Computed values

| crystal | symmetry | system | theory | remark | result | experiment |
|---|---|---|---|---|---|---|
| Ca3NAs | P63/mmc | - | GGA-PBEsol | - | volume 21 Å³/atom | Ca3NAs (Pnma): volume 21.54 Å³/atom (diffraction) |
| ordered Mg0.4Zn0.6S0.2Te0.8 | R3m | +1.5% equibiaxial strain in (11-20), other strain components zero | r²SCAN | - | static dielectric constant 9 | - |
| Zr4InB2Se | P-6m2 | - | DFT-LDA | - | density of states within about 0.2 eV of the Fermi level 0.509 states/eV per atom | - |
| Pb3Ta2O8 | R-3m | - | DD-RSH-CAM+SOC | - | calculated smallest direct gap 4.822 eV | - |
| Ba2SCl2 | P-3m1 | - | optB88-vdW | - | volume 33 Å³/atom | - |
| MgSc2SnO6 | R3 | at 4 GPa | DD-r2SCANH | - | calculated band gap 6.9 eV | - |
| Al3P2As | I-4m2 | +3% equibiaxial strain in (001), other strain components zero | DD-RSH-CAM | - | calculated band gap 2.2 eV | - |
| Sr2Mg5Ga3 | Amm2 | - | HSE12s | - | volume 26 Å³/atom | - |
| Eu2FeH6 | Fm-3m | +1% equibiaxial strain in (001), other strain components zero | r²SCAN | - | largest spin moment on one atom 6.807 μB; energy relative to the unstrained cell 0.972 meV/atom; mean in-plane stress, positive in tension 1.430 GPa | - |
| perovskite LaYO3 | - | under biaxial strain of +1.2% in the (001) plane | r²SCAN | - | lowest optical phonon at the zone centre (negative if imaginary) 71.45 cm⁻¹; mean electronic relative permittivity 4.237; long-wavelength refractive index (mean over directions) 2.058 | - |
| ordered In0.75Ga0.25As | P-4m2 | - | r²SCAN | without LO-TO splitting | highest zone-center phonon frequency 246 cm-1 | - |
| Sn2GeSi5 | P3m1 | - | HSE | - | volume 24 Å³/atom | - |
| Ti4AuIn3 | P4/mmm | - | r²SCAN | - | density of states within about 0.2 eV of the Fermi level 0.802 states/eV per atom | - |
| Sr2AgZn | Amm2 | - | MACE-MPA-0 (machine-learned potential) | - | shear modulus (Hill average) 13.03 GPa; Young's modulus (Hill average) 32.91 GPa; Poisson's ratio (Hill average) 0.263; longitudinal speed of sound in a polycrystal 2.995 km/s; transverse speed of sound in a polycrystal 1.698 km/s; elastic Debye temperature 177.0 K | - |
| WRuCoPd | Pmmm | - | GGA-PBEsol | - | net magnetic moment 0.2 μB/atom | - |
| HfZr5N6 | P4/mmm | - | r²SCAN | doubtful: differences from other cells or methods may come from unequal k-meshes, smearings or other settings | resistivity from phonons at 300 K (in the basal plane) 15.65 μΩ cm; resistivity from phonons at 300 K (along c) 21.85 μΩ cm; electron-phonon coupling constant λ 0.855; electrons' mean free path at 300 K 4.495 nm | - |
| PbSi3 | C2/m | - | r²SCAN | without LO-TO splitting | highest zone-center phonon frequency 504 cm-1 | - |
| ordered Sn0.5Ge3.5C | I-4m2 | under biaxial strain of +1% in the (100) plane | DFT-LDA | - | volume 18 Å³/atom | - |
| BeZnSn2As4 | I-4 | - | rSCAN | - | calculated smallest direct gap 0.768 eV | - |
| RuCo2Ag | P3m1 | external pressure of 3 GPa | LAK | - | net magnetic moment 1.3 μB/atom | - |
| In2Ga5N6Sb | R3m | - | r²SCAN | - | calculated band gap 0.0 eV | - |
| K2AuCuTe2 | P-6m2 | - | PBE0-1/3 | - | calculated band gap 1.6 eV | - |
| VTaMoRu | P4mm | - | MS0 | - | formation energy -0.3 eV/atom | - |
| ordered Ge3.5Si2.5C | R3m | - | GGA-PBEsol | - | formation energy 0.4 eV/atom | - |
| Ga2Al2P3N | R3m | - | GGA-PBEsol | - | lowest optical phonon at the zone centre (negative if imaginary) 64.42 cm⁻¹ | - |
| NbAs | I41md | +2.4% biaxial strain in the (100) plane, other dimensions held | r²SCAN | - | lowest optical phonon at the zone centre (negative if imaginary) 138.6 cm⁻¹ | - |
| ordered Mg0.25Hg0.25Zn0.25Cd0.25Te | Cm | - | HSE | - | calculated band gap 1.4 eV | - |
| PtCd2In | P4/mmm | - | GGA-PBEsol | - | formation energy -0.2 eV/atom | - |
| LaRh2B2O | I4/mmm | - | PET-MAD-S 1.6 (machine-learned potential) | - | volume 13 Å³/atom | - |
| Sr2CaRuS6 | I4/m | - | GGA-PBEsol | - | elastic constant C44 14.71 GPa; Poisson's ratio (Hill average) 0.366; longitudinal speed of sound in a polycrystal 5.010 km/s; transverse speed of sound in a polycrystal 2.300 km/s; elastic Debye temperature 277.2 K | - |
| ordered MgS0.25Te0.75 | Pmm2 | - | SevenNet-0 (machine-learned potential) | - | volume 31 Å³/atom | - |
| AgAuSn | F-43m | - | PET-MAD-S 1.6 (machine-learned potential) | - | lowest optical phonon at the zone centre (negative if imaginary) 106.3 cm⁻¹ | - |